Computed values

Formula	Symmetry	Case	Functional	Remark	Result	expt.
Li$_{2}$AuTl	F$\bar{4}$3m	-	HSE06 + spin-orbit coupling	-	undoped carriers of each sign (300 K) 9.9e+21 per cm³; undoped carriers of each sign (600 K) 1e+22 per cm³; undoped carriers of each sign (900 K) 1e+22 per cm³	-
K$_{2}$Se$_{3}$ (dipotassium triselenide)	Cmc2$_{1}$	-	r2SCAN+rVV10	-	mean phonon frequency (K) 112 cm-1; mean phonon frequency (Se) 118 cm-1	-
CaLa$_{2}$SnO$_{6}$	R$\bar{3}$	-	DFT-r2SCAN	-	rms displacement along one axis at 298 K (Ca) 0.074 Å; rms displacement along one axis at 298 K (La) 0.090 Å; rms displacement along one axis at 298 K (Sn) 0.062 Å; rms displacement along one axis at 298 K (O) 0.110 Å	-
Pr$_{3}$Si$_{2}$S$_{8}$I	C2/c	at 600 kelvin	DFT-r2SCAN	-	cubic forces at classical thermal displacements percent of harmonic 23; four phonon percent of heat carrying phonons scattering 15; tunnelling percent of conductivity 38	-
BaCa(O2)2	P-1	holes	r2SCAN + spin-orbit coupling	-	Seebeck coefficient at 900 K (doping 1e+18 per cm³) 857 μV/K; Seebeck coefficient at 900 K (doping 1e+19 per cm³) 659 μV/K; Seebeck coefficient at 900 K (doping 1e+20 per cm³) 461 μV/K; Seebeck coefficient at 900 K (doping 1e+21 per cm³) 269 μV/K	-
Cs$_{2}$Al$_{2}$O(AsO$_{4}$)$_{2}$	P$\bar{1}$	hole carriers	r2SCAN + spin-orbit coupling	The holes are so heavy that they may hop rather than move in bands, which the calculation assumes	Seebeck coefficient at 300 K (doping 1e+18 per cm³) 776 μV/K; Seebeck coefficient at 300 K (doping 1e+19 per cm³) 577 μV/K; Seebeck coefficient at 300 K (doping 1e+20 per cm³) 379 μV/K; Seebeck coefficient at 300 K (doping 1e+21 per cm³) 180 μV/K	-
Gd$_{2}$CuO$_{4}$ (gadolinium copper oxide)	Cmce	-	r2SCAN and HSE06	-	static dielectric constant 16.1	Gd2CuO4 (I4/mmm): static permittivity = 13.5 (single crystal, in the basal plane, 300 K, infrared reflectance)
M'-yttrium orthotantalate	P2/c	electrons in the conduction band	r2SCAN + spin-orbit coupling	-	Seebeck coefficient at 300 K (doping 1e+18 per cm³) -635 μV/K; Seebeck coefficient at 300 K (doping 1e+19 per cm³) -437 μV/K; Seebeck coefficient at 300 K (doping 1e+20 per cm³) -244 μV/K; Seebeck coefficient at 300 K (doping 1e+21 per cm³) -83 μV/K	-